{"compound": "B20 NiSi", "space_group": "P213", "experiment": "NiSi (Pnma): volume 12.10 Å³/atom (diffraction)", "method": "AM05", "atomic volume [Å3/atom]": 11.1}
{"compound": "EuPtAlGa2", "space_group": "Imm2, #44", "method": "MACE-MPA-0 (machine-learned potential)", "atomic volume [Å3/atom]": 20.2}
{"compound": "ScPb2TaO6", "space_group": "Amm2, #38", "method": "MACE-MPA-0 (machine-learned potential)", "atomic volume [Å3/atom]": 14.3}
{"compound": "ScTaO4", "space_group": "Cmc21", "system": "at 5 GPa", "method": "SevenNet-l3i5 (machine-learned potential)", "atomic volume [Å3/atom]": 12.5}
{"compound": "ordered Sc0.75In0.25N", "space_group": "C2/m, #12", "system": "C2/m configuration, 38% heteroatomic pairs", "method": "PBE", "atomic volume [Å3/atom]": 11.9}
{"compound": "FeAs", "space_group": "P6_3/mmc, #194", "experiment": "FeAs (Pnma): volume 13.82 Å³/atom (diffraction)", "method": "MACE-MPA-0 (machine-learned potential)", "remark": "not the ground state", "atomic volume [Å3/atom]": 14.3}
{"compound": "Ga5AlP6", "space_group": "P3m1", "method": "PBEsol", "atomic volume [Å3/atom]": 20.1}
{"compound": "ordered Sb2S1.5Te1.5", "space_group": "C2/m, #12", "system": "ε_biax = +0.75% in the (100) plane", "method": "MACE-MPA-0+D3(BJ) (machine-learned potential)", "atomic volume [Å3/atom]": 28.8}